Computed values

HSE06 run on Cs2Pb2STe2 (space group C2/m), (010) surface, 13.1 Å film finished: mean nearest-neighbor separation = 2.995 angstrom, distance between the top and bottom atomic planes of the slab = 11.03 angstrom, smallest interatomic separation = 2.601 angstrom
r2SCAN run on tetragonal Pt5GeP (space group #123) finished: V/N = 15.3 Å³ per atom
r2SCAN run on MgAgZn2 (space group I-4m2), (100) surface, 6.1 Å film (remark: doubtful: the cell's symmetry or starting geometry may have kept it from a lower structure) finished: surface energy σ = 0.96 J/m2
TM run on RuAgO4 (space group C2/c), Mn substituting for Ru, 1 in 4 finished: N(E) within ~0.4 eV of EF = 0.422 states/eV per atom
PET-MAD-S 1.6 (machine-learned potential) run on cubic intermetallic TaNbWRu (space group #216) finished: ΔHf = -0.22 eV per atom
rVV10 run on monoclinic AsSBr (space group #11), sheet, 1 monolayer finished: ionization potential = 6.47 eV
HISS run on tetragonal zinc diarsenide (space group #96) finished: calculated minimum direct energy gap = 2.082 eV; vs observed: ZnAs2 (P21/c): band gap = 1.05 eV (a direct gap, at an unstated temperature, from exciton absorption spectra)
optPBE-vdW run on monoclinic lead titanium oxide (Pb2Ti3O8) (space group #12), (1 1 0) surface plane, d_slab = 16.0 Å (remark: doubtful: it includes the strain energy of another functional's geometry) finished: surface energy σ = 0.62 J/m2
HSE06 run on rhombohedral intermetallic Ru2Pt3 (space group #166), point defect Pd_Pt (next to 12 Pt), site fraction 1/21 (remark: doubtful: it includes the strain energy of another functional's geometry) finished: ΔE_sub = -0.08 eV
PBEsol run on Mg5Zn (space group R32), (10-10) surface, 9.2 Å film finished: work function = 3.69 eV
r2SCAN+D3(BJ) run on monoclinic AlGaS2Se (space group #9) finished: calculated band gap = 2.98 eV
HSE06 run on tetragonal gallium aluminum phosphide (GaAl7P8) (space group #111), neutral point defect Va_Al (site 2 of 4), supercell of 64 atoms finished: average nearest-neighbor outward relaxation at the defect site = 0.001 angstrom, largest displacement of a host atom = 0.029 angstrom